First-principles data

We ran HSE on NbLi₃S₂Se₂ (Cmm2) (biaxial ε∥ = -0.8%, (100) plane) and found that its distance from niobium to the furthest atom in its first coordination sphere is 2.390 angstrom.

We ran r²SCAN+SOC on Ni₂CoRu₅ (I4/mmm) (P = 16 GPa) and found that its mean density of states in a window of roughly ±0.2 eV centred on EF is 0.974 states/eV per atom, its largest on-site spin moment is 1.585 μB and its largest orbital moment magnitude on any atom is 0.066 μB.

We ran vdW-DF on silicon monoselenide (SiSe) (Fm-3m) and found that its energy relative to the Cmc21 phase is 370.9 meV atom⁻¹.

We ran GGA-PBEsol on IrRu₃ (Immm) (same cell size and shape as Fe₃Ir) and found that its mean density of states in a window of roughly ±0.2 eV centred on EF is 1.532 states/eV per atom and its average Fermi velocity is 3.616 10⁵ m/s.

We ran r²SCAN on InPd (Pm-3m) (biaxial ε∥ = +3%, (111) plane) and found that its lattice parameter along the a axis is 3.314 angstrom, its D_calc is 10.11 g/cc, its average nearest-neighbour interatomic distance is 2.770 angstrom, its d_min(In–first shell) is 2.770 angstrom, its distance from indium to the furthest atom in its first coordination sphere is 2.902 angstrom and its strain along the (111) plane normal is -2.228 %. In the lab, unstrained InPd (CsCl type, Pm-3m) shows a = 3.246 Å.

When CsYbBr3 (Pm-3m) is calculated with MACE-MPA-0 (machine-learned potential), the shear modulus (VRH average) is 13.28 GPa, the aggregate Young's modulus Y (VRH) is 33.46 GPa, the single-crystal elastic constant C11 is 44.44 GPa, the single-crystal elastic constant C12 is 12.57 GPa, the single-crystal elastic constant C44 is 11.76 GPa and the ν (Hill average) is 0.260.

When Pt₄Mg₂B (Cmmm) is calculated with r²SCAN, the distance from boron to the furthest atom in its first coordination sphere is 2.105 angstrom.

When FeI3 (R-3) is calculated with rVV10 (remark: doubtful), the cell volume per atom is 31.8 Å^3/atom.

We ran LDA on SnHgCuAgSe₄ (C2) and found that its theoretical energy gap is 0.00 eV.

When CuAsN₂ (I-42d) is calculated with LDA (remark: doubtful: it includes the strain energy of another functional's geometry), the formation energy per atom is 0.24 eV/atom.

We ran LAK on Bi₂PbO₆ (P-31m) and found that its theoretical direct gap Eg,dir is 1.259 eV.

When MgGaAlSe3Te (P1) is calculated with PET-MAD-S 1.6 (machine-learned potential), the lowest optical phonon frequency at Γ (imaginary shown as negative) is 73.95 cm^-1.

We ran GGA-PBEsol on Hf4GaO8 (F-43m) (-1.5% biaxial strain in the (001) plane) and found that its cell volume per atom is 14.7 Å^3/atom.

We ran r²SCAN on TbBa₂SbO₆ (Fm-3m) and found that its largest on-site spin moment is 5.803 μB.

We ran GGA-PBEsol on L12 GaFe₃ (Pm-3m) (-1% uniaxial deformation along [110]) and found that its cell volume per atom is 11.6 Å^3/atom. When unstrained GaFe3 (Pm-3m) is measured, the volume is 12.67 Å³/atom (diffraction).

When GaRu₂Sc₃ (P4/mmm) (biaxial ε∥ = +2%, (001) plane) is calculated with r²SCAN+D3(BJ)-ATM, the mean density of states in a window of roughly ±0.2 eV centred on EF is 0.457 states/eV per atom, the E_strain is 8.860 meV atom⁻¹ and the average of the two in-plane principal stresses (tension taken as positive) is 4.022 GPa.

We ran GGA-PBEsol on CuInO (P2₁/m) (P = 1.5 GPa) and found that its mean density of states in a window of roughly ±0.4 eV centred on EF is 0.182 states/eV per atom.

We ran PET-OMat-S (machine-learned potential) on In₄Au₄PdNi₃Pt₄ (I4mm) (remark: without LO-TO splitting) and found that its maximum zone-center phonon frequency (no LO-TO splitting) is 209 cm^-1.

We ran vdW-DF2 on InMnRh₂ (P4/mmm) and found that its total magnetic moment per atom is 1.11 μ_B/atom.

We ran r²SCAN on tungsten bronze Nb₅LaK₂O₁₅ and found that its hole conductivity effective mass (directional harmonic mean) is 2.165 m0.

We ran GGA-PBEsol on HfBa₂GeO₆ (P4/mmm) (-2% uniaxial deformation along [100]) and found that its cell volume per atom is 13.0 Å^3/atom.

We ran r²SCAN on hcp elemental cadmium (remark: doubtful: the k-mesh, or the interpolation on it, may be too coarse) and found that its cell volume per atom is 21.9 Å^3/atom. As measured, it has a volume of 21.59 Å³/atom (diffraction).

We ran GGA-PBEsol on AlMn₃Te₆ (Pm) (P = 4.5 GPa) and found that its cell volume per atom is 23.0 Å^3/atom.

We ran LAK on HgPb₂S₃ (Immm) and found that its theoretical direct gap Eg,dir is 1.489 eV.

When Ni₇Mo (P-6m2) ((0001) plane strained biaxially by +1%, remaining dimensions unchanged) is calculated with HSE, the theoretical energy gap is 0.00 eV.

We ran HSEsol+SOC on C₂H₆Hg₂O₆S₂ (C2/c) (P = 4.5 GPa) and found that its me* is 0.67 m0.

When copper metastannate (CuSnO₃) (R-3) is calculated with r²SCAN, the D_calc is 6.763 g/cc, the average nearest-neighbour interatomic distance is 2.046 angstrom, the lattice parameter along the a axis is 5.298 angstrom, the c is 13.95 angstrom and the Cu-site bond length averaged over the 6 nearest neighbours is 2.124 angstrom.

When Co2Pt2Ni (Imm2) is calculated with GGA-PBEsol, the formation energy per atom is -0.02 eV/atom.

When HfSc₂Ba₃O₉ (P-3m1) is calculated with MACE-MPA-0 (machine-learned potential), the cell volume per atom is 14.9 Å^3/atom.

When WTaHf₂C₄ (C2/m) is calculated with r²SCAN, the Ta-site bond length averaged over the 6 nearest neighbours is 2.232 angstrom.

We ran r²SCAN on MoNb₂O₈ (Cmm2) and found that its formation energy per atom is -2.62 eV/atom.

When ZrSnPtSe6 (P3m1) (+3% biaxial strain in the (0001) plane, other dimensions held) is calculated with r²SCAN+D3(BJ), the theoretical energy gap is 0.23 eV.